{"compound": "orthorhombic Ge1 O6 Si2", "space_group": "Fdd2, no. 43", "method": "PBE", "volume [Å³/atom]": 15.8}
{"compound": "O3-type NaCrS2", "space_group": "R-3m", "measured": "volume = 17.67 Å³/atom (4 K, diffraction)", "method": "r2SCAN+rVV10", "volume [Å³/atom]": 17.6}
{"compound": "tetragonal Er2 Mg3", "space_group": "I4/mmm, no. 139", "system": "spin-unpolarized", "method": "PBE", "volume [Å³/atom]": 26.0}
{"compound": "Pd6In2B", "space_group": "Fm-3m", "method": "r2SCAN", "volume [Å³/atom]": 15.1}
{"compound": "monoclinic B1 Ba3 O6 V1", "space_group": "P2₁, no. 4", "method": "r2SCAN+U", "volume [Å³/atom]": 16.9}
{"compound": "tetragonal Mn1 Si1 Y1", "space_group": "P4/nmm, no. 129", "method": "PBE", "volume [Å³/atom]": 18.4}
{"compound": "tetragonal Ag1 Ba2 Ga1 O5", "space_group": "P4/mmm, no. 123", "method": "r2SCAN", "volume [Å³/atom]": 14.4}
{"compound": "hexagonal As2 In2 Sr1", "space_group": "P6₃/mmc, no. 194", "method": "r2SCAN+rVV10", "volume [Å³/atom]": 28.1}
{"compound": "tetragonal Ca1 Ce1 F6", "space_group": "P4₂/m, no. 84", "method": "r2SCAN", "volume [Å³/atom]": 14.2}
{"compound": "tetragonal Cu4 Ge3 Ho2 Si1", "space_group": "P4mm, no. 99", "method": "r2SCAN", "volume [Å³/atom]": 16.2}
{"compound": "Zr2MnCo4Al", "space_group": "I41/amd", "method": "PBE", "volume [Å³/atom]": 14.0}
{"compound": "KLiTe", "space_group": "P4/nmm", "measured": "volume = 30.12 Å³/atom (diffraction)", "method": "r2SCAN+rVV10", "volume [Å³/atom]": 29.4}
{"compound": "orthorhombic La1 Te2", "space_group": "Pnma, no. 62", "measured": "La1 Te2 (P4/nmm): volume = 31.74 Å³/atom (diffraction)", "method": "PBE", "volume [Å³/atom]": 32.5}
{"compound": "orthorhombic Cs1 Fe1 O2", "space_group": "P2₁2₁2₁, no. 19", "method": "r2SCAN", "volume [Å³/atom]": 18.5}
{"compound": "TaTe2", "space_group": "R-3m", "measured": "TaTe2 (C2/m): volume = 26.32 Å³/atom (diffraction)", "method": "r2SCAN+rVV10", "volume [Å³/atom]": 27.6}
{"compound": "orthorhombic In1 Lu2", "space_group": "Pnma, no. 62", "method": "r2SCAN", "volume [Å³/atom]": 26.3}
{"compound": "rhombohedral Be6 N9 Ti5", "space_group": "R3̄m, no. 166", "method": "r2SCAN", "volume [Å³/atom]": 8.2}
{"compound": "PtSnS", "space_group": "Pca21", "method": "r2SCAN+rVV10", "volume [Å³/atom]": 19.3}
{"compound": "CaIn2Bi2", "space_group": "P63/mmc", "method": "r2SCAN+rVV10", "volume [Å³/atom]": 33.7}
{"compound": "LuTaO4", "space_group": "I41/amd", "measured": "LuTaO4 (P2/c): volume = 11.92 Å³/atom (diffraction)", "method": "PBE", "volume [Å³/atom]": 14.4}
{"compound": "cubic La1 Pt1 Sb1", "space_group": "F4̄3m, no. 216", "system": "spin-unpolarized", "method": "r2SCAN", "volume [Å³/atom]": 26.7}
{"compound": "hexagonal Au1 Ge1 Y1", "space_group": "P6₃mc, no. 186", "measured": "volume = 20.52 Å³/atom (diffraction)", "method": "PBEsol", "volume [Å³/atom]": 20.3}
{"compound": "triclinic Co1 Li2 O4 Tc1", "space_group": "P1̄, no. 2", "method": "r2SCAN+U", "volume [Å³/atom]": 9.3}
{"compound": "Pd3Pt3Sn2Si", "space_group": "P-62m", "system": "no spin", "method": "r2SCAN", "volume [Å³/atom]": 16.3}